DFT results

We ran r²SCAN on hexagonal Co2In9K (P6/mmm) and found that its unscreened Drude plasma energy is 2.55 eV, its minimum Drude plasma frequency over polarization directions is 2.45 eV, its lowest plasmon energy is 11.70 eV, its localised surface plasmon Q factor (−ε_1/ε_2) for 633 nm light is 0.10, its solar absorptance at zero transmittance is 38 % and its daylight transmittance of a 10 nm film is 15 %.
We ran r²SCAN on cubic EuZn13 (Fm-3c) and found that its unscreened Drude plasma energy is 3.55 eV, its lowest plasmon energy is 11.65 eV, its localised surface plasmon Q factor (−ε_1/ε_2) for 633 nm light is 0.12, its solar absorptance at zero transmittance is 33 %, its daylight transmittance of a 10 nm film is 10 % and its mean imaginary dielectric constant ε₂ due to interband transitions at wavelengths of 800 to 2500 nm is 51.
When tetragonal Au2MgRh (I4/mmm) is calculated with r²SCAN, the unscreened Drude plasma energy is 4.76 eV, the localised surface plasmon Q factor (−ε_1/ε_2) for 633 nm light is 0.19, the solar absorptance at zero transmittance is 38 %, the daylight transmittance of a 10 nm film is 26 %, the hyperbolic spectral bandwidth Δ(ħω) is 0.00 eV and the mean imaginary dielectric constant ε₂ due to interband transitions at wavelengths of 800 to 2500 nm is 33.
When TiNb2B2 (P4/mbm) is calculated with r²SCAN, the unscreened Drude plasma energy is 4.45 eV, the minimum Drude plasma frequency over polarization directions is 4.30 eV, the lowest plasmon energy is 22.20 eV, the solar absorptance at zero transmittance is 43 %, the daylight transmittance of a 10 nm film is 20 % and the hyperbolic spectral bandwidth Δ(ħω) is 0.00 eV.
We ran r²SCAN on orthorhombic Mo3Nb4Rh (Pmmm) and found that its unscreened Drude plasma energy is 5.01 eV, its minimum Drude plasma frequency over polarization directions is 4.49 eV, its lowest plasmon energy is 11.29 eV, its localised surface plasmon Q factor (−ε_1/ε_2) for 633 nm light is 0.42, its solar absorptance at zero transmittance is 33 % and its daylight transmittance of a 10 nm film is 15 %.
We ran r²SCAN on tetragonal CCa2CoZn (P4/mmm) and found that its unscreened Drude plasma energy is 3.27 eV, its minimum Drude plasma frequency over polarization directions is 2.51 eV, its lowest plasmon energy is 12.46 eV, its solar absorptance at zero transmittance is 48 %, its daylight transmittance of a 10 nm film is 30 % and its hyperbolic spectral bandwidth Δ(ħω) is 0.00 eV.
When tetragonal In9La2Y (P4/mmm) is calculated with r²SCAN, the unscreened Drude plasma energy is 5.33 eV, the lowest plasmon energy is 11.90 eV, the localised surface plasmon Q factor (−ε_1/ε_2) for 633 nm light is 0.76, the solar absorptance at zero transmittance is 28 %, the daylight transmittance of a 10 nm film is 19 % and the hyperbolic spectral bandwidth Δ(ħω) is 0.00 eV.
When V3WIr4 (Cmmm) is calculated with r²SCAN, the unscreened Drude plasma energy is 5.32 eV, the minimum Drude plasma frequency over polarization directions is 4.35 eV, the solar absorptance at zero transmittance is 37 %, the daylight transmittance of a 10 nm film is 11 %, the hyperbolic spectral bandwidth Δ(ħω) is 0.00 eV and the mean imaginary dielectric constant ε₂ due to interband transitions at wavelengths of 800 to 2500 nm is 42.
When tetragonal AsCo4Mn3 (I4/mmm) is calculated with r²SCAN, the unscreened Drude plasma energy is 3.09 eV, the lowest plasmon energy is 17.20 eV, the solar absorptance at zero transmittance is 48 %, the daylight transmittance of a 10 nm film is 20 %, the hyperbolic spectral bandwidth Δ(ħω) is 0.00 eV and the mean imaginary dielectric constant ε₂ due to interband transitions at wavelengths of 800 to 2500 nm is 26.
When orthorhombic Pt6Rh5W (Immm) is calculated with r²SCAN, the unscreened Drude plasma energy is 4.37 eV, the minimum Drude plasma frequency over polarization directions is 3.98 eV, the localised surface plasmon Q factor (−ε_1/ε_2) for 633 nm light is 0.60, the solar absorptance at zero transmittance is 23 %, the daylight transmittance of a 10 nm film is 11 % and the hyperbolic spectral bandwidth Δ(ħω) is 0.00 eV.
When tetragonal AgGa2Mg2 (P4/mbm) is calculated with r²SCAN, the unscreened Drude plasma energy is 6.37 eV, the minimum Drude plasma frequency over polarization directions is 5.65 eV, the lowest plasmon energy is 1.96 eV, the width Δ(ħω) of the transparency band above the plasmon is 0.00 eV, the localised surface plasmon Q factor (−ε_1/ε_2) for 633 nm light is 0.44 and the solar absorptance at zero transmittance is 28 %.
When LaIr6Ge3Si (P-6m2) is calculated with r²SCAN, the unscreened Drude plasma energy is 2.77 eV, the minimum Drude plasma frequency over polarization directions is 2.52 eV, the lowest plasmon energy is 21.96 eV, the solar absorptance at zero transmittance is 49 %, the daylight transmittance of a 10 nm film is 22 % and the hyperbolic spectral bandwidth Δ(ħω) is 0.00 eV.
We ran r²SCAN on rhombohedral Ag3Ba (R-3m) and found that its unscreened Drude plasma energy is 4.36 eV, its minimum Drude plasma frequency over polarization directions is 3.01 eV, its lowest plasmon energy is 7.32 eV, its localised surface plasmon Q factor (−ε_1/ε_2) for 633 nm light is 0.99, its solar absorptance at zero transmittance is 36 % and its daylight transmittance of a 10 nm film is 51 %.
When tetragonal CoPd3 (P4/mmm) is calculated with r²SCAN, the unscreened Drude plasma energy is 6.56 eV, the minimum Drude plasma frequency over polarization directions is 5.54 eV, the lowest plasmon energy is 7.95 eV, the localised surface plasmon Q factor (−ε_1/ε_2) for 633 nm light is 0.77, the solar absorptance at zero transmittance is 27 % and the daylight transmittance of a 10 nm film is 21 %.
When cubic GaIrV6 (Pm-3) is calculated with r²SCAN, the unscreened Drude plasma energy is 3.08 eV, the lowest plasmon energy is 17.89 eV, the localised surface plasmon Q factor (−ε_1/ε_2) for 633 nm light is 0.15, the solar absorptance at zero transmittance is 34 %, the daylight transmittance of a 10 nm film is 13 % and the mean imaginary dielectric constant ε₂ due to interband transitions at wavelengths of 800 to 2500 nm is 64.
We ran r²SCAN on orthorhombic LaMgZn10 (Pmmm) and found that its unscreened Drude plasma energy is 5.02 eV, its minimum Drude plasma frequency over polarization directions is 3.93 eV, its lowest plasmon energy is 12.06 eV, its localised surface plasmon Q factor (−ε_1/ε_2) for 633 nm light is 0.28, its solar absorptance at zero transmittance is 32 % and its daylight transmittance of a 10 nm film is 14 %.
When Ba10Ge7O3 (P-6m2) is calculated with r²SCAN, the unscreened Drude plasma energy is 0.86 eV, the minimum Drude plasma frequency over polarization directions is 0.66 eV, the lowest plasmon energy is 9.02 eV, the solar absorptance at zero transmittance is 67 %, the daylight transmittance of a 10 nm film is 45 % and the hyperbolic spectral bandwidth Δ(ħω) is 0.17 eV.
When monoclinic PPdSe2Y4 (P2/m) is calculated with r²SCAN, the unscreened Drude plasma energy is 2.64 eV, the minimum Drude plasma frequency over polarization directions is 1.99 eV, the lowest plasmon energy is 15.55 eV, the solar absorptance at zero transmittance is 58 %, the daylight transmittance of a 10 nm film is 55 % and the hyperbolic spectral bandwidth Δ(ħω) is 0.00 eV.
We ran r²SCAN on cubic O6RuSr2Ta (Fm-3m) and found that its unscreened Drude plasma energy is 2.21 eV, its lowest plasmon energy is 0.97 eV, its width Δ(ħω) of the transparency band above the plasmon is 1.64 eV, its solar absorptance at zero transmittance is 78 %, its daylight transmittance of a 10 nm film is 90 % and its mean imaginary dielectric constant ε₂ due to interband transitions at wavelengths of 800 to 2500 nm is 0.11.
We ran r²SCAN+rVV10 on Ba2GaBiP (P21/m) and found that its unscreened Drude plasma energy is 2.52 eV, its minimum Drude plasma frequency over polarization directions is 0.75 eV, its lowest plasmon energy is 10.71 eV, its solar absorptance at zero transmittance is 65 %, its daylight transmittance of a 10 nm film is 49 % and its hyperbolic spectral bandwidth Δ(ħω) is 0.47 eV.
When monoclinic GaPt8Zn2 (C2/m) is calculated with r²SCAN, the unscreened Drude plasma energy is 3.52 eV, the minimum Drude plasma frequency over polarization directions is 3.43 eV, the localised surface plasmon Q factor (−ε_1/ε_2) for 633 nm light is 0.30, the solar absorptance at zero transmittance is 34 %, the daylight transmittance of a 10 nm film is 18 % and the hyperbolic spectral bandwidth Δ(ħω) is 0.00 eV.
When tetragonal La2MgNi3P4 (P-4m2) is calculated with r²SCAN, the unscreened Drude plasma energy is 2.68 eV, the minimum Drude plasma frequency over polarization directions is 2.34 eV, the lowest plasmon energy is 16.34 eV, the solar absorptance at zero transmittance is 52 %, the daylight transmittance of a 10 nm film is 31 % and the hyperbolic spectral bandwidth Δ(ħω) is 0.00 eV.
When orthorhombic Bi3La2Sn3 (Pmmm) is calculated with r²SCAN+rVV10, the unscreened Drude plasma energy is 6.39 eV, the minimum Drude plasma frequency over polarization directions is 5.70 eV, the lowest plasmon energy is 13.00 eV, the localised surface plasmon Q factor (−ε_1/ε_2) for 633 nm light is 0.50, the solar absorptance at zero transmittance is 27 % and the daylight transmittance of a 10 nm film is 20 %.
When orthorhombic Au2Ca3Sr (Pmc2_1) is calculated with r²SCAN, the unscreened Drude plasma energy is 2.73 eV, the minimum Drude plasma frequency over polarization directions is 2.50 eV, the lowest plasmon energy is 3.49 eV, the width Δ(ħω) of the transparency band above the plasmon is 0.00 eV, the localised surface plasmon Q factor (−ε_1/ε_2) for 633 nm light is 0.95 and the solar absorptance at zero transmittance is 34 %.
When orthorhombic Ca3Pd4Zn4 (Immm) is calculated with r²SCAN, the unscreened Drude plasma energy is 4.62 eV, the minimum Drude plasma frequency over polarization directions is 3.98 eV, the lowest plasmon energy is 7.18 eV, the localised surface plasmon Q factor (−ε_1/ε_2) for 633 nm light is 0.83, the solar absorptance at zero transmittance is 31 % and the daylight transmittance of a 10 nm film is 38 %.
We ran r²SCAN+rVV10 on orthorhombic AsBa2GaP (Pmmn) and found that its unscreened Drude plasma energy is 3.38 eV, its minimum Drude plasma frequency over polarization directions is 1.23 eV, its lowest plasmon energy is 10.49 eV, its interband absorption onset energy is 0.67 eV, its solar absorptance at zero transmittance is 64 % and its daylight transmittance of a 10 nm film is 51 %.
We ran r²SCAN on low-temperature phase manganese bismuth (P6_3/mmc) and found that its unscreened Drude plasma energy is 5.33 eV, its minimum Drude plasma frequency over polarization directions is 5.26 eV, its lowest plasmon energy is 14.58 eV, its localised surface plasmon Q factor (−ε_1/ε_2) for 633 nm light is 0.01, its solar absorptance at zero transmittance is 40 % and its daylight transmittance of a 10 nm film is 27 %.
We ran r²SCAN on tetragonal MoNiZr2 (P4/mmm) and found that its unscreened Drude plasma energy is 4.52 eV, its minimum Drude plasma frequency over polarization directions is 4.36 eV, its lowest plasmon energy is 11.75 eV, its localised surface plasmon Q factor (−ε_1/ε_2) for 633 nm light is 0.10, its solar absorptance at zero transmittance is 38 % and its daylight transmittance of a 10 nm film is 21 %.
As measured, Co (P63/mmc) has a plasma energy of 3.97 eV (Drude fit by eye to infrared optical constants). We ran r²SCAN on bcc cobalt and found that its unscreened Drude plasma energy is 8.84 eV, its lowest plasmon energy is 15.34 eV, its localised surface plasmon Q factor (−ε_1/ε_2) for 633 nm light is 0.32, its solar absorptance at zero transmittance is 27 %, its daylight transmittance of a 10 nm film is 34 % and its mean imaginary dielectric constant ε₂ due to interband transitions at wavelengths of 800 to 2500 nm is 12.
We ran r²SCAN on Y6P5Br (C2/m) and found that its unscreened Drude plasma energy is 3.91 eV, its minimum Drude plasma frequency over polarization directions is 3.80 eV, its lowest plasmon energy is 1.39 eV, its width Δ(ħω) of the transparency band above the plasmon is 0.00 eV, its solar absorptance at zero transmittance is 62 % and its daylight transmittance of a 10 nm film is 57 %.
We ran r²SCAN on Ba2AgZn3Ga4 (P-4m2) and found that its unscreened Drude plasma energy is 4.74 eV, its minimum Drude plasma frequency over polarization directions is 3.98 eV, its lowest plasmon energy is 10.91 eV, its localised surface plasmon Q factor (−ε_1/ε_2) for 633 nm light is 0.46, its solar absorptance at zero transmittance is 37 % and its daylight transmittance of a 10 nm film is 30 %.
When tetragonal Cu8LaZn4 (I4/mmm) is calculated with r²SCAN, the unscreened Drude plasma energy is 5.05 eV, the minimum Drude plasma frequency over polarization directions is 4.55 eV, the lowest plasmon energy is 12.31 eV, the localised surface plasmon Q factor (−ε_1/ε_2) for 633 nm light is 1.1, the solar absorptance at zero transmittance is 27 % and the daylight transmittance of a 10 nm film is 32 %.